Calculated properties

We ran GGA-PBE on ZrSiS4 (Cmmm) and found that its volume per atom is 20 Å^3/atom.
We ran GGA-PBE on In2Ga2N3As (Pm) ([100] axis strained uniaxially by -1.5%) and found that its volume per atom is 16 Å^3/atom.
We ran SevenNet-l3i5 (machine-learned potential) on B2AsP (R3m) and found that its volume per atom is 13 Å^3/atom.
Experimentally, CuO (C2/c) has a volume of 10.13 Å³/atom (diffraction). When copper monoxide (P4_2/mmc) is calculated with MACE-MPA-0 (machine-learned potential), the volume per atom is 11 Å^3/atom.